First-principles data

Task: estimate the MACE-MPA-0 (machine-learned potential) result for LiGaGeSe4 in I-4, tetragonal (remark: without LO-TO splitting).
Answer: maximum zone-center phonon frequency (no LO-TO splitting) 292 cm^-1

Task: estimate the HSE06 result for sodium metaniobate in Pm-3m, cubic (at 8 GPa).
Answer: calculated minimum vertical band gap 3.941 eV
In the lab, NaNbO3 (Pbcm) at ambient pressure shows a smallest direct gap of 4.45 eV (295 K, spectroscopic ellipsometry).

Q: What does r2SCAN+SOC give for Ta2WGe2 in P4/mbm, tetragonal (+3% (001) biaxial strain)?
A: The volume per atom is 16 Å3/atom.

Task: estimate the r²SCAN result for Ga5AsSb4 in I-4 (-0.75% biaxial strain in the (110) plane).
Answer: calculated minimum vertical band gap 0.491 eV
As measured, unstrained GaAs0.2Sb0.8 (alloy, F-43m) has a band gap of 0.68 eV (polycrystal, 300 K, optical).